[MS2] alpha-germanium selenide (space group Pnma), -4.5% [001] uniaxial strain: conduction-band effective mass = 0.23 m₀
[DFT (PBEsol)] WMo2Si6 (space group C222), -2% [100] uniaxial strain: maximum first-shell Si–neighbour separation r_max = 2.664 Å, mean ε_trans = 0.402 %
[DFT-LDA] h-boron nitride (space group P63/mmc) (remark: doubtful): hole effective mass mh* harmonically averaged over directions = 0.907 m₀
[DFT (PBE)] GeSi5C5Sn (space group R3), biaxial ε∥ = +1%, (0001) plane: static dielectric constant ε0 = 13.0
[r2SCAN meta-GGA] Hf3NbO8 (space group Pm-3m), +3% biaxial strain in the (001) plane: average volume per atom = 11.1 Å3/atom
[MACE-MPA-0+D3(BJ) (machine-learned potential)] AlSi2NbO8 (space group I-4m2): average volume per atom = 9.9 Å3/atom
[SCAN] Cd3B2Pb3C2 (space group P-6m2), at 12 GPa: density of electronic states g(E) within roughly 0.2 eV on either side of the Fermi level = 0.311 states/eV per atom
[HSE06@PBE] ordered Cd0.5Zn0.5In2O4 (space group F-43m), -0.75% [001] uniaxial strain: computed E_gap = 2.59 eV
[DFT (PBE)] VCo2Ge (space group Fm-3m): density of electronic states g(E) within roughly 0.2 eV on either side of the Fermi level = 0.863 states/eV per atom, mean Fermi speed = 1.855 10⁵ m/s, spin polarization ratio near the Fermi energy = 73.35 %, maximum atom-resolved spin moment = 1.062 μB
[DFT-LDA] ruthenium aluminide (RuAl) (space group P213): bulk modulus = 215 GPa; vs experimental value: RuAl (Pm-3m): bulk modulus 208 GPa
[GFN1-xTB (tight binding)] ordered Al0.75Ga0.25As (space group P-43m), biaxial ε∥ = -2.25%, (111) plane: strain energy = 9.508 meV per atom, average in-plane stress (σxx + σyy)/2 (tensile > 0) = -3.159 GPa
[optB88-vdW] FeI3O9 (space group P63) (remark: not the ground state; doubtful): total magnetic moment per atom = 0.38 μB per atom
[GFN1-xTB (tight binding)] Ga2AlP2As (space group P3m1): wavenumber of the lowest-lying optical phonon at the Brillouin zone centre (negative if imaginary) = 39.28 cm-1
[DFT (PBE)] Ag3AuCl4 (space group P-43m) (remark: without LO-TO splitting): highest phonon wavenumber at q = 0 (without LO–TO splitting) = 197 cm-1
[DFT (PBEsol)] ordered Sc0.8In0.2N (space group R-3m), biaxial ε∥ = -1.6%, (0001) plane: a-axis length = 3.143 Å, lattice parameter c = 39.11 Å, density ρ = 5.429 g/cm³, nearest-neighbor distance averaged over all atoms = 2.223 Å, shortest Sc–neighbor distance in the first coordination shell = 2.201 Å, maximum first-shell Sc–neighbour separation r_max = 2.231 Å
[MACE-MPA-0+D3(BJ) (machine-learned potential)] ordered BiSbSe0.5Te2.5 (space group R3m), biaxial ε∥ = -1.5%, (0001) plane: average volume per atom = 31.5 Å3/atom
[rigid-ion Morse (force field)] Ba2SnTiO6 (space group P4/mmm), +1% [100] uniaxial strain: strain energy = 0.720 meV per atom, uniaxial stress σ (positive in tension) = 1.701 GPa
[DFT (PBE)] FeCoB (space group Pbcm), +0.75% [001] uniaxial strain: total magnetic moment per atom = 1.01 μB per atom
[DFT (PBEsol)] ordered In0.8Ga0.2As (space group R3m), at 1 GPa: a-axis length = 4.225 Å, lattice parameter c = 51.80 Å, density ρ = 5.620 g/cm³, nearest-neighbor distance averaged over all atoms = 2.565 Å, shortest Ga–neighbor distance in the first coordination shell = 2.443 Å, maximum first-shell Ga–neighbour separation r_max = 2.541 Å
[DFT (PBEsol)] germanium carbide (GeC) (space group Cm), -1.2% [010] uniaxial strain: maximum first-shell Ge–neighbour separation r_max = 2.559 Å, mean ε_trans = 0.171 %
[DFT (PBE)] Hf2NbO6 (space group P-3m1), [0001] axis strained by -3.6%, remaining dimensions unchanged (remark: doubtful): strain energy = 15.81 meV per atom
[PET-MAD-S 1.6 (machine-learned potential)] molybdenum phosphide (MoP) (space group P-6m2): average volume per atom = 14.4 Å3/atom; vs experimental value: volume 14.35 Å³/atom (diffraction)
[DFT (PBE)] Sc2GaAlO6 (space group R3): computed minimum direct band gap = 4.869 eV
[PET-OMat-S (machine-learned potential)] ordered PbSe0.5Te0.5 (space group R-3m): average volume per atom = 32.6 Å3/atom
[DFT (PBEsol)] HfNbNi2 (space group P4/mmm) (remark: doubtful): nearest-neighbor distance averaged over all atoms = 2.650 Å, lattice parameter c = 6.239 Å, ⟨d⟩ from the Nb site to its 8 NNs = 2.620 Å
[DFT (PBE)] CoSb2Te4, 2D form: workfunction = 4.08 eV
[PET-OMat-S (machine-learned potential)] Ir2NiCuAl4 (space group Cmmm): E_f = -0.68 eV/atom
[MACE-MPA-0 (machine-learned potential)] PbGe (space group P3m1): average volume per atom = 28.9 Å3/atom
[DFT (PBEsol)] SnGe3Te4 (space group Cm), +1.2% biaxial strain in the (001) plane: a-axis length = 7.531 Å, unit cell dimension b = 4.271 Å, lattice parameter c = 13.99 Å, density ρ = 6.365 g/cm³, nearest-neighbor distance averaged over all atoms = 2.847 Å, shortest Ge–neighbor distance in the first coordination shell = 2.808 Å
[DFT-LDA] BiSbSe2Te, 2D form, biaxially strained in plane by +2.25%: computed E_gap = 0.67 eV
[PBE+U] RbLiMn3O6 (space group C2): total magnetic moment per atom = 0.45 μB per atom
[DFT (PBEsol)] SnSSe (space group Cc), +1.6% [010] uniaxial strain: conduction-band effective mass = 0.23 m₀